{"formula": "Nb₂GaC", "sg": "P6₃/mmc", "case": "Hᵢ⁰, 32-atom supercell, referenced to the pure elements", "xc": "GGA-PBE", "remark": "doubtful: it includes the strain energy of another functional's geometry", "formation energy [eV]": 0.46}
{"formula": "BaPtP", "sg": "P2₁3", "case": "Va_{Pt}⁰, 24-atom supercell, referenced to the pure elements", "xc": "PET-OMAD-S (machine-learned potential)", "formation energy [eV]": 1.82}
{"formula": "rock-salt LiI", "case": "(110) facet, film thickness 6.3 Å", "xc": "RPBE", "remark": "doubtful: it includes the strain energy of another functional's geometry", "surface energy [J/m2]": 0.17}
{"formula": "MoSTe", "sg": "P3m1", "case": "Bi_{S} (site 2 of 4), doped with 8.33% bismuth", "xc": "rev-vdW-DF2", "lattice constant a [Å]": 3.358, "lattice constant c [Å]": 26.69, "mean distance from the doped site to its 3 nearest neighbours [Å]": 2.868, "change in volume per atom [%]": 1.837}
{"formula": "ordered Hf₀.₅Zr₀.₅O₂", "sg": "I4₁/a", "case": "(110) facet, film thickness 5.4 Å", "xc": "GGA-PBE", "ionization potential [eV]": 5.48}
{"formula": "BP", "case": "nanosheet", "xc": "DFT-LDA", "mean in-plane Young's modulus of the sheet [N/m]": 140.6}
{"formula": "Ir2Co3", "sg": "C2/m", "xc": "SevenNet-0 (machine-learned potential)", "volume [Å³/atom]": 12.5}
{"formula": "FePd", "sg": "R-3m", "case": "(11-20) facet, film thickness 8.1 Å", "xc": "r²SCAN", "work function [eV]": 4.33}
{"formula": "2H-SnS2", "sg": "P-3m1", "xc": "r2SCAN+D3(BJ)-ATM", "theoretical smallest direct gap [eV]": 2.244, "expt.": "smallest direct gap 2.88 eV (CdI2 type (C6), direct transition, optical absorption)"}
{"formula": "rock-salt YN", "sg": "Fm-3m", "case": "(110) surface, 3.5 Å film", "xc": "DFT-LDA", "remark": "doubtful: it includes the strain energy of another functional's geometry", "surface energy [J/m2]": 1.87}
{"formula": "ordered In₀.₅GaAl₀.₅S₃", "sg": "Cm", "case": "nanosheet, 1 layer thick", "xc": "PET-MAD-S 1.6+D3(BJ) (machine-learned potential)", "cleavage energy [J/m2]": 0.47}
{"formula": "rh-In₂O₃", "case": "(0001) facet, film thickness 14.6 Å", "xc": "PET-MAD-S 1.6 (machine-learned potential)", "surface energy [J/m2]": 1.40}
{"formula": "ScInAlN3", "sg": "P-3m1", "case": "O substituting for N (next to 6 In), 1 in 24", "xc": "GGA-PBE", "substitution energy [eV]": -2.50}
{"formula": "LaCuGe", "sg": "P63/mmc", "case": "(11-20) surface, 6.4 Å film", "xc": "GGA-PBE", "remark": "doubtful: it includes the strain energy of another functional's geometry", "surface energy [J/m2]": 1.40}
{"formula": "ordered PdSi₀.₅Ge₀.₅", "sg": "Pmc2₁", "case": "(010) facet, film thickness 6.2 Å", "xc": "BLYP", "work function [eV]": 3.85}
{"formula": "ordered Si₀.₅Ge₀.₅C", "sg": "P-4m2", "case": "(100) facet, 4.7 Å layer with hydrogen surface passivation", "xc": "DFT-LDA", "remark": "doubtful: it includes the strain energy of another functional's geometry", "surface energy relative to the bulk and H2 molecules [J/m²]": -0.326}
{"formula": "ZrN", "sg": "Cmcm", "case": "Va_{N}⁰, 32-atom supercell at +2.25% (10-10) epitaxial strain", "xc": "GGA-PBE", "mean outward shift of the defect site's first shell of neighbours [Å]": 0.064, "largest shift of a host atom [Å]": 0.076}
{"formula": "half-Heusler TiPdSn", "xc": "r²SCAN", "volume [Å³/atom]": 19.6}
{"formula": "rock-salt KH", "case": "(110) facet, film thickness 15.9 Å", "xc": "HSE", "ionization potential [eV]": 4.12}
{"formula": "chalcopyrite CuInSe₂", "sg": "I-42d", "case": "(110) facet, film thickness 6.1 Å", "xc": "PET-OMAD-S (machine-learned potential)", "surface energy [J/m2]": 0.35}
{"formula": "In₄Ga₂AsP₂Sb₃", "sg": "P1", "xc": "GGA-PBEsol", "mean distance from As to its 4 nearest neighbours [Å]": 2.605}
{"formula": "C15 ZrMo2", "sg": "Fd-3m", "case": "neutral Zr vacancy, 24-atom cell, Zr-rich", "xc": "rSCAN", "remark": "doubtful: it includes the strain energy of another functional's geometry", "formation energy [eV]": 5.74}
{"formula": "YScTa₂O₈", "sg": "P2", "case": "Va_{Ta}⁰ (site 1 of 2), 24-atom supercell, referenced to the pure elements", "xc": "r²SCAN", "formation energy [eV]": 18.36}
{"formula": "3R-MoSSe", "case": "nanosheet, N = 2 layers", "xc": "r2SCAN+rVV10", "remark": "doubtful", "ionization potential [eV]": 5.96}
{"formula": "TaMo₂C₃", "sg": "P-6m2", "xc": "AM05", "density of states within about 0.4 eV of the Fermi level [states/eV per atom]": 0.382}
{"formula": "GeSb₂SeTe₃", "sg": "R3m", "case": "nanosheet, 1 layer thick", "xc": "rev-vdW-DF2", "remark": "doubtful", "ionization potential [eV]": 4.61}
{"formula": "B1 RbCl", "case": "(001) facet, film thickness 19.6 Å", "xc": "GGA-PBEsol", "electron affinity [eV]": 1.26, "expt.": "RbCl (Fm-3m): electron affinity 0.5 eV (film, photoelectric yield with synchrotron radiation)"}
{"formula": "β-Si₃N₄", "case": "(0001) facet, film thickness 7.3 Å", "xc": "r²SCAN", "ionization potential [eV]": 5.94}
{"formula": "ordered KCl₀.₅Br₀.₅", "sg": "R-3m", "case": "(10-10) facet, film thickness 7.6 Å", "xc": "GGA-PBE", "remark": "doubtful: it includes the strain energy of another functional's geometry", "surface energy [J/m2]": 0.30}
{"formula": "ordered Hf₀.₄Zr₀.₄Ti₀.₂N", "sg": "R3m", "case": "Hf_{Ti}⁰, 40-atom supercell, referenced to the pure elements", "xc": "GGA-PBEsol", "formation energy [eV]": -0.06}
{"formula": "ordered In₀.₂₅Al₀.₇₅P₀.₅As₀.₅", "sg": "Pm", "case": "Sn_{P} (next to 3 Al and 1 In), biaxially strained by +2.4% in (001) (hexagonal {0001}), doped at 1 in 8", "xc": "GGA-PBE", "remark": "doubtful: the moment doesn't fit the electron count, so bands are partly filled on this k-mesh", "net spin moment of the cell [μB]": 0.576, "largest spin moment on one atom [μB]": 0.104}
{"formula": "C40 TaSi₂", "case": "(0001) facet, film thickness 6.6 Å", "xc": "GGA-PBEsol", "work function [eV]": 4.28, "expt.": "TaSi2 (P6222): work function 4.71 eV (298 K)"}